Simulation summary

| Formula | Symmetry | Theory | Remark | Result | measured |
|---|---|---|---|---|---|
| alpha-P$_2$Zn$_3$ | - | r2SCAN meta-GGA | - | lattice constant a 8.030 Å; lattice constant c 11.336 Å | a = 8.113, c = 11.47 Å (tetragonal, P2Zn3 type (D5_9), single crystal, single-crystal X-ray diffraction) |
| zinc-blende GaAs | F-43m | BEEF-vdW | - | TO phonon at Γ 246 cm⁻¹ | zone-centre TO phonon 269 cm⁻¹ (300 K, Raman) |
| Heusler Fe$_2$SnV | - | revPBE | - | lattice constant a 6.061 Å | a = 5.959 Å (diffraction) |
| K2CuGa3Se6 | C2/c | rVV10 | - | formation energy -0.79 eV per atom | - |
| B$_{11}$Ba$_4$FO$_{20}$ | Cmc2$_1$ | BLYP | - | lattice constant a 19.244 Å; lattice constant b 11.014 Å; lattice constant c 8.844 Å | a = 18.811, b = 10.715, c = 8.603 Å (296 K, diffraction, on the paper's own axes) |
| SSiZr | P4/nmm | r²SCAN+D3 | - | bulk modulus 139 GPa | bulk modulus 141 GPa (tetragonal PbFCl-type, high-pressure synchrotron XRD) |
| GdO$_4$V | I4$_1$/amd | r²SCAN0 | in its own antiferromagnetic order | net magnetic moment 0.00 μB per atom | - |
| hexagonal La2O3 | P-3m1 | r²SCAN+D3 | - | volume 16.3 Å³ per atom | La2O3 (Ia-3): volume 18.62 Å³/atom (diffraction) |